Crystal, Symmetry, Case, lab value, Method, Remark, Result
W3MoO12, I4mm, -1.2% uniaxial strain along [100], -, evGW0@r2SCAN, doubtful, extinction coefficient at 589 nm 0.029
VPt₂SSe₅, "P3m1, No. 156", spins ferromagnetic, -, rVV10, -, energy of formation -0.44 eV/atom
CrWFe₁₀, "Cm, No. 8", -, -, PBEsol, -, volume 10.5 Å³/atom
Zn₅HgSe₃Te₃, "P3m1, No. 156", -, -, PBEsol, -, density 6.051 g/cm³; mean distance to the nearest neighbour 2.519 Å; lattice constant a 4.192 Å; lattice constant c 20.68 Å; mean distance from the Zn site to its 4 nearest neighbours 2.556 Å
Co₆PdCu, "Pmm2, No. 25", -, -, PBEsol, -, calculated band gap 0.00 eV
D03 Fe₃Ge, -, +2% biaxial strain in the (110) plane, -, PBEsol, -, calculated band gap 0.00 eV
MnCoPt₆Ni, "Fmm2, No. 42", -, -, HSE06, -, calculated band gap 0.00 eV
Sn₃SSeTe, "C2/m, No. 12", C2 order with 57% unlike pairs, -, optB88-vdW, doubtful: the cell's symmetry or starting geometry may have kept it from a lower structure, energy relative to the Imm2 order 0.363 meV/atom
MnGeO₂, "Cmc2₁, No. 36", -2% biaxial strain in the (010) plane, -, HSE06, -, calculated band gap 2.38 eV
MgIr₂C₆, "Cmmm, No. 65", -, -, r²SCAN, -, density 6.954 g/cm³; mean distance to the nearest neighbour 2.022 Å; lattice constant a 7.023 Å; lattice constant b 7.067 Å; lattice constant c 9.253 Å; mean distance from the C site to its 3 nearest neighbours 2.108 Å
Zr₂PtNi₃In₂, "P4̄m2, No. 115", -, -, r²SCAN, -, density 10.07 g/cm³; mean distance to the nearest neighbour 2.738 Å; lattice constant a 4.484 Å; lattice constant c 6.426 Å; mean distance from the Pt site to its 8 nearest neighbours 2.791 Å
AuAg₆, "R3̄m, No. 166", at 10 GPa, -, EAM (force field), -, volume 16.0 Å³/atom
RuCoCuAl, "P4mm, No. 99", +4.5% shear strain between [001] and [110], -, PBEsol, -, density of states within about 0.2 eV of the Fermi level 1.172 states/eV per atom; mean Fermi velocity 2.570 10⁵ m/s; spin polarisation near the Fermi level -38.91 %; largest spin moment on one atom 1.060 μB; energy relative to the unstrained cell 11.59 meV/atom; shear stress 6.840 GPa
C₂₈H₁₈N₂O₂, "P2₁/c, No. 14", at 6 GPa, "C28H18N2O2 (P21/c) at ambient pressure: volume 9.75 Å³/atom (296 K, diffraction)", r2SCAN+D3(BJ), -, volume 7.5 Å³/atom
RbInBiH, "P3m1, No. 156", on the lattice of CsInBiH, -, r2SCAN+rVV10, -, bulk modulus 16 GPa
Ti₂TaAl₃, "Cmmm, No. 65", "-3.6% uniaxial strain along [100], other dimensions held", -, PBEsol, -, reflectance at 589 nm 51.73 %; refractive index at 589 nm 3.128; extinction coefficient at 589 nm 2.980; refractive index at 193 nm 2.048; extinction coefficient at 193 nm 2.609